Computed values

Compound & Symmetry & Case & Method & Remark & Result & measured \\
\hline
NiHfO$_{3}$ & R$\bar{3}$, No. 148 & - & r2SCAN0 & - & largest spin moment on one atom 1.779 μB & - \\
TiSn2S6 & C2/m & sheet, 1 layer & DFT (LDA) & - & formation energy -0.72 eV per atom & - \\
Lu2Si2O7 & C2/m & - & MACE-MPA-0+D3(BJ) (machine-learned potential) & - & volume 12.5 Å³ per atom & volume = 12.51 Å³/atom (293 K, diffraction) \\
ZnZrO$_{3}$ (zinc zirconate) & R3c, No. 161 & (11$\bar{2}$0) face, 10.6 Å thick & revPBE & doubtful: it includes the strain energy of another functional's geometry & surface energy 1.19 J/m² & - \\
AlBN$_{2}$ & P3m1, No. 156 & neutral N vacancy (next to 1 Al and 3 B), 36 atoms/cell & DFT (PBEsol) & doubtful: the moment doesn't fit the electron count, so bands are partly filled on this k-mesh & net spin moment of the cell 0.874 μB; largest spin moment on one atom 0.094 μB & - \\
Au$_{2}$P$_{3}$ & C2/m, No. 12 & Ag atom occupying an Au lattice site (2-fold site), 1 out of 12 & PET-MAD-S 1.6+D3(BJ) (machine-learned potential) & - & substitution energy 0.30 eV & - \\
TaSiC$_{2}$ & R3m, No. 160 & (11$\bar{2}$0) face, 4.8 Å thick & rev-vdW-DF2 & doubtful: it includes the strain energy of another functional's geometry & surface energy 2.19 J/m² & - \\
Ti$_{4}$Al$_{2}$CN & P$\bar{3}$m1, No. 164 & - & DFT (PBE) & - & calculated band gap 0.00 eV & - \\
ordered GaP$_{0.25}$As$_{0.75}$ & Cm, No. 8 & (010) face, 10.1 Å thick & DFT (PBEsol) & - & surface energy 0.72 J/m² & - \\
delafossite LaCuO$_{2}$ & - & - & hybrid DFT (HSE06) & - & calculated band gap 3.95 eV & - \\
ordered GaSe$_{0.5}$S$_{0.5}$ & - & isolated sheet & DFT (LDA) & doubtful & electron affinity 3.96 eV & - \\
Mg3Zn2HgO6 & C2 & - & MACE-MPA-0 (machine-learned potential) & - & bulk modulus 103 GPa & - \\
ordered PtS$_{0.4}$Se$_{1.6}$ & C2/m, No. 12 & isolated sheet, 1L & DFT (r2SCAN) & - & ionization energy 5.96 eV & - \\
Zn$_{4}$ZrSb$_{2}$As$_{2}$ & P4/mmm, No. 123 & S atom occupying an As lattice site (4-fold site), 12.5% S doping & DFT (PBEsol) & - & density of states within about 0.4 eV of the Fermi level 0.309 states/eV per atom & - \\
NiIn2 & I4/mcm & Pt substituting for Ni, 1 in 8 & PET-OMat-S (machine-learned potential) & - & substitution energy -0.74 eV & - \\
MoNi & - & (101) film, about 11 Å thick ({111} on the underlying cubic axes) & DFT (PBEsol) & - & lattice constant a 2.609 Å; lattice constant b 4.561 Å; mean distance to the nearest neighbour 2.560 Å; height between the outermost atoms 8.466 Å & - \\